| compound | space group | system | method | calculated min. direct gap [eV] | experimental value |
|---|---|---|---|---|---|
| GaTaO$_{4}$ | Cmmm, No. 65 | uniaxially strained by +3% along [100], zero transverse strain | DFT-HSE06 | 3.432 | - |
| LiCaCoH$_{6}$ | F$\bar{4}$3m, No. 216 | - | DFT-HSE06 | 4.515 | - |
| Ga$_{2}$Al$_{2}$N$_{3}$P | Cmm2, No. 35 | - | vdW-DF-cx | 0.231 | - |
| InGaAlN$_{3}$ | P3m1, No. 156 | - | r2SCANh | 1.862 | - |
| RbNa$_{2}$TaSe$_{4}$ | I$\bar{4}$2m, No. 121 | - | DFT-PBEsol | 1.973 | - |
| SnTe | Pnma, No. 62 | - | DFT-HSE06 | 0.988 | SnTe (rock salt, Fm-3m): band gap 0.18 eV |
| ordered InP$_{0.2}$As$_{0.8}$ | I$\bar{4}$, No. 82 | - | PBE0 | 1.095 | - |
| FrRb2TaO4 | I-42m | +2% biaxial strain in the (001) plane, other dimensions held | DFT-HSE06 | 4.682 | - |
| GaBAs2 | R3m | +1% biaxial strain in the (10-10) plane | WC | 0.225 | - |
| AgCNS | R3m | +1.5% uniaxial strain along [1-100] | DFT-HSE06 | 3.778 | - |
| ordered Mg$_{0.25}$Cd$_{0.75}$O | P$\bar{4}$3m, No. 215 | - | HISS | 2.632 | - |
| Rb4Au4Se2TeS | Imm2 | at 2 GPa | r2SCAN0 | 3.926 | - |